HfSiC2 (Pm, #6) / DFT (LDA) / mass per unit volume 8.131 g/cm^3 / mean nearest-neighbour distance 1.944 Å / a-axis lattice constant 5.475 Å / lattice parameter b 3.219 Å / c 13.53 Å / cell angle beta (conventional cell) 98.88 degrees
ScVAs2 (R-3m, #166), biaxially strained by +1.6% in the (0001) plane, cell otherwise fixed / DFT (PBEsol) / density of states within about 0.2 eV of the Fermi energy 0.962 states/eV per atom / Fermi velocity averaged over the Fermi surface 2.050 10⁵ m/s / spin polarization around the Fermi energy 75.82 % / largest atomic spin magnetic moment 1.654 μB / strain energy per atom 6.118 meV/atom / mean biaxial stress (tension positive) 3.459 GPa
thallium monobromide (Fm-3m, #225), in the TlI lattice / DFT (PBEsol) / bulk modulus 9 GPa [measured: unstrained TlBr (Pm-3m): bulk modulus 22.46 GPa]
W6Mo (Fmmm), +2% biaxial strain in the (010) plane, other dimensions held / DFT (PBEsol) / density of states within about 0.2 eV of the Fermi energy 0.507 states/eV per atom / strain energy per atom 26.75 meV/atom / mean biaxial stress (tension positive) 13.22 GPa
BaSrHf2O6 (P4/mmm, #123), uniaxial [010] strain of -1% / DFT (PBE) / strain energy per atom 1.163 meV/atom / applied uniaxial stress (σ > 0 for tension) -2.425 GPa
titanium monoboride (Pnma, #62), +4.5% shear deformation between [100] and [001] / DFT (PBE) / density of states within about 0.2 eV of the Fermi energy 0.517 states/eV per atom / strain energy per atom 12.12 meV/atom / stress in shear 8.047 GPa
Si3CGe2 (I-4m2, #119) / DFT (LDA) (remark: doubtful) / density of states within about 0.2 eV of the Fermi energy 0.074 states/eV per atom
GeSi4C5 (Cm, #8), biaxial ε_∥ = +3%, (100) plane / DFT (r2SCAN) (remark: doubtful) / strain energy per atom 19.31 meV/atom
Ti3IrSi4 (Pm, #6), biaxial ε_∥ = +1%, (001) plane / DFT (PBE) / density of states within about 0.2 eV of the Fermi energy 0.547 states/eV per atom / strain energy per atom 2.052 meV/atom / mean biaxial stress (tension positive) 2.264 GPa
Co3NiSi8 (Cmmm), +3% uniaxial strain along [100] / revPBE / density of states within about 0.4 eV of the Fermi energy 0.278 states/eV per atom
copper(II) sulphide (P4_2/mmc, #131), uniaxial [110] strain of -0.5% / DFT (PBE) / a-axis lattice constant 3.500 Å / c 5.999 Å / mass per unit volume 4.321 g/cm^3 / mean nearest-neighbour distance 2.305 Å / distance from copper to the closest atom in its first coordination shell 2.305 Å / first-shell Cu bond distance (max.) 2.305 Å [measured: unstrained CuS (P63/mmc): density 4.6 g/cm³ (288 to 298 K)]
TaNb2PO10 (Pm, #6) / MS2 (remark: doubtful: it includes the strain energy of another functional's geometry) / ΔE_f -2.40 eV/atom
InScO3 (R3c) / DFT (PBE) / V/N 12.6 A^3/atom
LaSc2S4Br (P4/mmm, #123) / MACE-MPA-0 (machine-learned potential) / ΔE_f -1.90 eV/atom
TaWMoP3 (R3) / SevenNet-0 (machine-learned potential) (remark: without LO-TO splitting) / ω_max(Γ) 323 1/cm
SnZrS4, two-dimensional crystal / DFT (PBEsol) / mean nearest-neighbour distance 2.547 Å / distance between the outermost atomic planes 2.932 Å / a-axis lattice constant 3.628 Å / lattice parameter b 6.378 Å / Sn-site bond length averaged over the 6 nearest neighbours 2.572 Å
MnPtAs (F-43m, #216), FM spin arrangement / MS2 / ΔE_f -0.31 eV/atom
AgIn (Cmmm, #65) / DFT (PBE) / density of states within about 0.2 eV of the Fermi energy 0.321 states/eV per atom / Fermi velocity averaged over the Fermi surface 11.47 10⁵ m/s
L10 CoPt (P4/mmm, #123), at 1.5 gigapascals / DFT (PBEsol) / V/N 12.8 A^3/atom [measured: CoPt (P4/mmm) at ambient pressure: volume 13.34 Å³/atom (diffraction)]
Zr2VC (P6_3/mmc, #194) / DFT (PBEsol) / computed energy band gap 0.00 eV
CuPt-ordered InGaAs2 (R3m) / DFT (PBE) / V/N 26.7 A^3/atom
SrGa2TiO6 (P4/mmm) / DFT (r2SCAN) / average electron effective mass 1.08 m0
β-quartz silicon(IV) oxide / DFT (PBEsol) / average electron effective mass 0.53 m0 [measured: SiO2 (amorphous): electron mass 0.5 m_e (film, tunnelling effective mass, thermally grown thin oxide, Fowler-Nordheim tunnelling)]
alpha-hafnium nitride bromide, at 4 gigapascals / PET-OMat-S+D3(BJ) (machine-learned potential) / V/N 19.2 A^3/atom [measured: HfNBr (Pmmn) at ambient pressure: volume 21.12 Å³/atom (diffraction)]